DFT results

* YCu2BS4 (space group I-42m, No. 121): DFT-HSE06 computed energy gap 0.96 eV
* RbInS2 (space group I4/mcm, No. 140): r2SCAN+rVV10 D_calc 4.10 g/cm3, energy relative to competing phases 24 meV/atom, crystal binding energy relative to isolated atoms 3.56 eV atom⁻¹
* ThOTe (space group P4/nmm, No. 129): DFT-r2SCAN mean atomic volume 24.4 Å3/atom; vs measured: volume = 21.27 Å³/atom (100 K, diffraction)
* Tl3Zr2Br9 (space group P6_3/m, No. 176): rev-vdW-DF2 mean atomic volume 31.8 Å3/atom